Computed values

At the GGA-PBEsol level, Ru3Ni (space group P-6m2, hexagonal) shows an atomic volume of 13 Å³/atom.

At the r2SCAN0 level, NaNO3 (space group R32, rhombohedral) shows a theoretical Eg (direct) of 6.728 eV.

At the AM05 level, MgMnSn (space group P4/nmm, tetragonal) shows a formation energy per atom of 0.0 eV atom⁻¹.

At the r²SCAN level, GaAlSb2 (space group P2_1/m, monoclinic) shows a compression modulus of 52 GPa.

At the PET-OMat-S (machine-learned potential) level, C49 ZrSi2 (at p = 3 GPa) shows a min. optical phonon freq. at Γ (imag. as negative) of 156.6 1/cm.

According to HSE06, FrBe2BO3F2 (space group R32, rhombohedral) (ε_biax = -2% in the (0001) plane) has a theoretical Eg (direct) of 7.166 eV.

At the LDA level, Sr2PbO4 (space group I4/mmm, tetragonal) (remark: doubtful: it includes the strain energy of another functional's geometry) shows a formation energy per atom of -2.3 eV atom⁻¹. As measured, Sr2PbO4 (Pbam) has a formation enthalpy of -1565 kJ/mol (powder, 298.15 K, isoperibol solution calorimetry in 6M HCl).

At the GW (G0W0@r2SCAN) level, Ag2MgGeSe2Te2 (space group C2, monoclinic) (in the Ag2CdGeSe2Te2 lattice) shows a theoretical bandgap energy of 1.0 eV.

According to GGA-PBEsol, La6Sb2AsTe3 (space group C2/m, monoclinic) has an atomic volume of 32 Å³/atom.

At the r²SCAN level, Tl4As3Bi (space group P-43m) shows a density ρ of 7.809 g/cc, a mean NN distance of 2.767 Å, an a of 6.432 Å and a mean Tl-site bond distance (CN = 4) of 2.787 Å.

According to GGA-PBEsol, Sr2AuAl (space group R3m, rhombohedral) has an elastic constant C13 of 13.74 GPa, an elastic constant C33 of 21.00 GPa, an elastic constant C44 of 5.83 GPa, a direction-averaged ωp of 3.511 eV, a ħω_p,ab of 3.651 eV and a (ρλ)_avg over directions of 19.31 10⁻¹⁶ Ω m².

According to HSE06, FeMn4 (space group I4/m) (at 12 GPa) (remark: doubtful: the run may have ended in a false, metastable or unconverged electronic or spin state) has a theoretical bandgap energy of 0.0 eV.

At the GGA-PBEsol level, La2AgCu (space group Amm2, orthorhombic) shows a ρ(300 K) of 77 micro-ohm cm.

At the rSCAN level, Pd (space group Fm-3m) (+3.6% uniaxial strain along [110]) shows a theoretical bandgap energy of 0.0 eV. Measurements on unstrained Pd (Fm-3m) find a band gap of 0 eV (a metal, no gap).

At the PET-OMAD-S (machine-learned potential) level, KRbNa2Cd2Te4 (space group C222) shows a compression modulus of 17 GPa.

According to HSE06, AlIn3NP3 (space group Cm) (+1.2% shear strain between [100] and [010]) has a theoretical Eg (direct) of 0.490 eV.